Calculations on MnNiSi₄ [P4/mmm] with EV93 yield a DOS within ~0.2 eV of EF of 0.522 states/eV per atom.
With r²SCAN, we obtain for Ni₂Cu₄Al₇Sn [Pm] a calculated density of 5.657 g/cc, an average nearest-neighbor distance ⟨dNN⟩ of 2.462 Å, a lattice parameter a of 5.108 Å, a unit-cell edge length b of 4.042 Å, a c-axis lattice parameter of 9.952 Å and a cell angle beta (conventional cell) of 104.0 deg.
With SevenNet-l3i5 (machine-learned potential), we obtain for Co₂NiO₃ [P-3m1] (remark: not the ground state; doubtful: it relaxed to a cell whose proportions differ from the given one's by over 8%) a minimum optical phonon frequency ω_min at the Γ point (imaginary modes negative) of 85.84 cm⁻¹.
Calculations on TaGe₂ [Fddd] with GGA-PBEsol yield a ΔHf of -0.1 eV/atom.
Calculations on CaLaAl₄ [F-43m] with GGA-PBEsol yield a DOS within ~0.2 eV of EF of 0.644 states/eV per atom.
With r²SCAN, we obtain for HgZn₅STe₃Se₂ [Pm] a direction-averaged hole mass mh (harmonic mean) of 0.253 m_e.
Calculations on NbMn₂O₆ [C2/m] with rVV10 yield a magnetization M of 0.6 Bohr magnetons per atom.
Calculations on CaFeIrGe2 [I-4m2] (+1.5% biaxial strain in the (100) plane) with HISS yield a calculated energy band gap of 0.0 eV.
Calculations on Zr₃Pt₂NiGe₃ [P3m1] (on the lattice of Ti3Pt2NiGe3) with HSE yield a calculated energy band gap of 1.3 eV.
With GGA-PBEsol, we obtain for RhCu [Pm-3m] a ΔHf of 0.2 eV/atom.
With r²SCAN, we obtain for MnCr₂Co₃ [C2/m] (on the lattice of MnPt2Co3) a DOS within ~0.2 eV of EF of 1.038 states/eV per atom, a spin polarization ratio near the Fermi energy of 55.66 % and a largest local magnetic moment (spin contribution) of 3.872 μB.
Calculations on Hf₆MnAs₂ [P-62m] with mBEEF yield a DOS within ~0.2 eV of EF of 0.718 states/eV per atom, a spin polarization ratio near the Fermi energy of -3.11 % and a largest local magnetic moment (spin contribution) of 2.215 μB.
With GGA-PBEsol, we obtain for La₄AsPTe₂ [Pmm2] (-1% biaxial strain in the (001) plane) a cell volume per atom of 30 A^3/atom.
With MACE-MPA-0 (machine-learned potential), we obtain for TaNi7 [P-6m2] an elastic modulus C44 of 64.17 GPa, a νH of 0.338, an isotropic aggregate VP of 5.371 km/s, a transverse acoustic velocity vT in polycrystalline form of 2.657 km/s and a Debye temperature from elastic constants of 391.3 K.
Calculations on Ta8Nb2Pd [C2/m] with LDA (VWN) yield a DOS within ~0.4 eV of EF of 0.986 states/eV per atom.
Calculations on CsNa₂NbSe₄ [I-42m] with PET-MAD-S 1.6+D3(BJ) (machine-learned potential) yield a cell volume per atom of 32 A^3/atom.
With r²SCAN, we obtain for LaAlO3 [P3m1] a calculated density of 5.270 g/cc, an average nearest-neighbor distance ⟨dNN⟩ of 2.028 Å, a lattice parameter a of 3.507 Å, a c-axis lattice parameter of 6.327 Å and a mean distance between the aluminum site and the 4 closest atoms of 1.963 Å. As measured, LaAlO3 (perovskite, R-3c) has a density of 6.532 g/cm³ (from unit-cell volume).
Calculations on Cd₃Mg₂Se₄Te [R3m] with GGA-PBEsol yield a cell volume per atom of 29 A^3/atom.
Calculations on B₃N₂P [Fmm2] (at 1 GPa) with rev-vdW-DF2 yield a cell volume per atom of 11 A^3/atom.
With SCAN, we obtain for TaTi₂ [Fd-3m] (remark: doubtful: it includes the strain energy of another functional's geometry) a ΔHf of 0.2 eV/atom.
With rVV10, we obtain for C₁₀H₈Cl₂CuI₂N₂ [P-1] (+1% uniaxial strain along [100]) a calculated energy band gap of 0.6 eV.
Calculations on Zr₂GeC MAX phase (+1.5% biaxial strain in the (0001) plane) with HSE yield a cell volume per atom of 17 A^3/atom.
With LDA, we obtain for CH₃Cl [Cmc2₁] (at 1.5 GPa) a calculated energy band gap of 5.1 eV.
Calculations on ZrTi4Ir [C2/m] (+1.5% biaxial strain in the (001) plane) with r²SCAN yield a lattice parameter a of 9.960 Å, a unit-cell edge length b of 4.595 Å, a c-axis lattice parameter of 5.572 Å, a calculated density of 7.473 g/cc, an average nearest-neighbor distance ⟨dNN⟩ of 2.667 Å and a smallest first-neighbour distance of zirconium of 2.786 Å.
With HSE, we obtain for BaSrMg₂Si₂ [P4mm] (-3.6% uniaxial strain along [100]) a calculated energy band gap of 0.0 eV.
With AM05, we obtain for RbLiMoO4 [P63] (remark: doubtful) a direction-averaged hole mass mh (harmonic mean) of 5.091 m_e.
Calculations on MoSe₂ [P-6m2] (at 1 GPa) with GFN1-xTB (tight binding) (remark: doubtful: it relaxed to a cell whose proportions differ from the given one's by over 8%) yield a calculated energy band gap of 1.1 eV. Experiment gives MoSe2 (P63/mmc) at ambient pressure a band gap of 1.09 eV (indirect).
Calculations on V₂NbCu₃ [P4/mmm] (on the lattice of V2NbIr3) with GGA-PBEsol yield a calculated energy band gap of 0.0 eV.
With GGA-PBEsol, we obtain for Ag3Ga2 [P-3m1] a DOS within ~0.2 eV of EF of 0.274 states/eV per atom.
With r²SCAN, we obtain for Sr₃Fe₂O₄Cl₂ [I4/mmm] an elastic modulus C13 of 35.99 GPa, an elastic modulus C33 of 82.27 GPa, an elastic modulus C44 of 39.77 GPa, a largest local magnetic moment (spin contribution) of 3.476 μB, a νH of 0.250 and an isotropic aggregate VP of 5.272 km/s. In the lab, Sr3Fe2O4Cl2 (I4/mmm) shows an ordered moment of 2.82 μB (for Fe).
With rev-vdW-DF2, we obtain for Sb8Se5STe6 [Cm] (+3% uniaxial strain along [100], other dimensions held) a direction-averaged hole mass mh (harmonic mean) of 0.545 m_e, a total energy per atom referenced to zero strain of 2.715 meV atom⁻¹ and an applied uniaxial stress (σ > 0 for tension) of 0.931 GPa.
Calculations on W₃GaC₂ [P6₃/mmc] (-1.6% biaxial strain in the (0001) plane) with SCAN yield a DOS within ~0.4 eV of EF of 0.600 states/eV per atom.